First-principles data

Within HISS, tetragonal platinous sulfide is found to have a computed E$_{gap}$ of 2.31 eV. Experimentally, it has an optical gap of 0.8 eV (298 K).
Within GGA-PBEsol, wurtzite gallium mononitride (P6$_3$mc, hexagonal) (remark: without LO-TO splitting) is found to have a highest-frequency Γ mode without LO–TO splitting of 677 cm^-1. In the lab, it shows a highest zone-centre phonon of 692 cm⁻¹ (300 K, inelastic x-ray scattering).